formula & space group & case & expt. & method & cell volume per atom [Å^3/atom] \\
\hline
InGaAlN₃ & P3m1, #156 & +1% uniaxial strain along [0001] & - & r2SCAN & 12.5 \\
HfTiGe4 & Amm2 & - & - & AM05 & 16.7 \\
BeZnS₂ & Cm, #8 & - & - & PBEsol & 16.5 \\
MnN (manganese mononitride) & I4/mmm, #139 & - & - & vdW-DF-cx & 8.7 \\
Ta₄C₃O & Pm-3m, #221 & - & - & SevenNet-0 (machine-learned potential) & 11.2 \\
hexagonal diamond Si & P63/mmc & +2% biaxial strain in the (11-20) plane & unstrained Si (Fd-3m): volume 20.02 Å³/atom (298 K, diffraction) & SCAN & 20.7 \\
HfTe₂Se & P2₁/m, #11 & - & - & BEEF-vdW & 28.4 \\
RuCuP & F-43m, #216 & - & - & SOGGA & 13.1 \\
LiTlSSe & I2₁2₁2₁, #24 & - & - & r2SCAN & 25.5 \\
trigonal barium silicide & - & +0.75% biaxial strain in the (0001) plane & unstrained BaSi2 (P-3m1): volume 25.20 Å³/atom (diffraction) & r²SCAN+D3(BJ) & 25.5 \\
LiPd₂Sn & Fm-3m, #225 & - & volume 15.36 Å³/atom (diffraction) & PBEsol & 15.3 \\
KAgF₂ & P6₃/mmc, #194 & - & - & r²SCAN+D3(BJ) & 16.1 \\
Ta₃CrMo₂Co₃Pt₃ & P-1, #2 & - & - & PBEsol & 14.0 \\
HfTi₂In & Pmmm, #47 & - & - & HSE06 & 19.5 \\
B₄NP₂As & R3m, #160 & - & - & HSE06 & 10.7 \\
ilmenite-type cobalt titanium trioxide & - & - & volume 10.27 Å³/atom (diffraction) & PET-OMat-S (machine-learned potential) & 10.5 \\
ordered Hg₀.₂Zn₀.₈S₀.₂Te₀.₈ & R3m, #160 & +0.5% uniaxial strain along [1-100] & - & r²SCAN+D3(BJ) & 27.5 \\
D03 triiron aluminide & - & - & - & HSE06 & 12.7 \\
2H-niobium(IV) selenide & - & - & volume 21.44 Å³/atom (diffraction) & HSE06+D3(BJ) & 20.5 \\
SrFeRhP₂ & I-4m2, #119 & - & - & MACE-MPA-0 (machine-learned potential) & 17.7 \\
ordered BaMg₁.₅Cd₀.₅Ge₂ & C222, #21 & - & - & r2SCAN & 24.7 \\
W₃Ru & Pm-3m, #221 & - & - & SCAN & 15.0 \\
Pd2B & I4/mcm & - & Pd2B (Pnnm): volume 12.47 Å³/atom (diffraction) & PBEsol & 11.5 \\
LiIrS2 & R-3m & - & - & r2SCAN & 16.1 \\
KNa₂BiBr₆ & R3, #146 & - & - & PBEsol & 33.3 \\
NbAu₅ & Cmmm, #65 & - & - & r²SCAN+D3(BJ) & 17.3 \\
Zr₂In & P6₃/mmc, #194 & - & - & r2SCAN & 22.4 \\
CaMgTl2Cl6 & R-3 & - & - & r²SCAN+rVV10+SOC & 26.3 \\
Mg₃BN₃ (magnesium boronitride) & P4/mmm, #123 & +1% uniaxial strain along [001] & unstrained Mg3BN3 (P63/mmc): volume 12.46 Å³/atom (diffraction) & PBEsol & 10.7 \\
CsZnCdBO₃Cl₂ & R3, #146 & - & - & MACE-MPA-0+D3(BJ) (machine-learned potential) & 24.6 \\
CsNa₂H₂F & Immm, #71 & - & - & PBEsol & 18.3 \\
BiTe (bismuth monotelluride) & Fm-3m, #225 & - & volume 33.85 Å³/atom (diffraction) & r²SCAN+SOC & 34.9 \\